Simulation summary

At the PET-OMAD-S+D3(BJ) (machine-learned potential) level, Pb2AlTaO6 (space group P4/mmm) (+1% biaxial strain in the (001) plane) shows a volume of 12.1 Å³ per atom. At the DFT-PBEsol level, Hf2ZrO6 (space group I4/mmm, #139) (at 12 GPa) shows a volume of 10.2 Å³ per atom. According to DFT-PBE, thallium pyrovanadate (space group P-3m1, #164) (-1% uniaxial strain along [1-100]) has a volume of 19.4 Å³ per atom. In experiments on unstrained Tl4V2O7 (P-3m1), the volume is 18.17 Å³/atom (293 K, diffraction). At the DFT-PBE level, BAlN2 (space group P3m1, #156) shows a volume of 8.4 Å³ per atom. According to r²SCAN+rVV10, Sn6SSe3Te2 (space group C2/m, #12) has a volume of 27.9 Å³ per atom. According to DFT-PBEsol, ordered Mg0.375Zn0.625O (space group Cm, #8) (-1.5% uniaxial strain along [100]) has a volume of 11.8 Å³ per atom. According to DFT-PBEsol, zinc-blende GaAs (space group F-43m) (-3% biaxial strain in the (001) plane) has a volume of 21.9 Å³ per atom. Experimentally, unstrained GaAs (F-43m) has a volume of 22.59 Å³/atom (diffraction). At the PET-MAD-S 1.6 (machine-learned potential) level, tetragonal PbTiO3 (space group P4mm) (+0.5% uniaxial strain along [001]) shows a volume of 13.1 Å³ per atom. As measured, unstrained PbTiO3 (P4mm) has a volume of 12.66 Å³/atom (90 K, diffraction).